formula  space group  theory  remark  result  expt.
BiAuSe2  C2/m  r²SCAN+rVV10  -  theoretical band gap 0.00 eV  -
Ti13Mn5Cu6O4  R-3m  r²SCAN  -  bulk modulus 145 GPa  -
Cu2Hg2O5  P-1  r²SCAN+rVV10  -  formation energy -0.49 eV/atom  -
NbCo2As3  P-6m2  r²SCAN+rVV10  the magnetic order is undecided  magnetic moment 0.00 μB/atom  -
La3MoO6  R-3  r²SCAN  -  largest atomic moment 1.77 μB; magnetisation 0.00 T; lead of parallel spins over the best other order -7 meV per magnetic atom  -
AlWO4  C2/m  AFQMC on the volume (with the RPA's size correction)  -  volume by AFQMC 9.89 Å³ per atom; correction by AFQMC to the volume -0.1 %; bulk modulus by AFQMC 260 GPa  volume 9.78 Å³/atom (diffraction)
Li2MgAs2  Cmc21  r²SCAN+rVV10  -  shear modulus 20 GPa; Young's modulus 53 GPa  -
WAl2As4  P1  r²SCAN+rVV10  the magnetic order is undecided  largest atomic moment 0.09 μB; magnetisation 0.00 T; size of the spin polarisation at Fermi level 16 %; lead of parallel spins over the best other order 2 meV per magnetic atom  -